| formula | symmetry | case | theory | result | experiment |
|---|---|---|---|---|---|
| Cs4BaSr3Bi4 | #121 | +1.6% equibiaxial strain in (001) | HSE06 | calculated lowest direct bandgap 1.220 eV; energy difference ΔE with respect to the unstrained lattice 1.670 meV/atom; mean biaxial stress (tension positive) 0.314 GPa | - |
| orthorhombic perovskite LaYO3 | - | under an applied pressure of 3 GPa | PBEsol | calculated lowest direct bandgap 4.429 eV | - |
| Ba2CdCaSe4 | #10 | with the lattice vectors of Ba2SrCaSe4 | HISS | calculated lowest direct bandgap 2.454 eV | - |
| Ag2HgSe4 | #88 | - | HSE12 | calculated lowest direct bandgap 1.214 eV; harmonic average of the effective mass of holes over crystal directions 0.503 m_e | - |
| NaAlS2 | #119 | - | rSCAN | calculated lowest direct bandgap 3.527 eV | - |
| C2H3AgClN | P21/m | at 4.5 GPa | HSE06+D3(BJ) | calculated lowest direct bandgap 4.163 eV | - |
| ZnGa2Se4 | #111 | - | HSE06 | calculated lowest direct bandgap 2.149 eV | ZnGa2Se4 (defective stannite, I-42m): band gap 2.44 eV (single crystal, 0 K, temperature-dependent optical absorption) |
| InAlSTe | #6 | +1% equibiaxial strain in (001) | r2SCAN0 | calculated lowest direct bandgap 2.770 eV | - |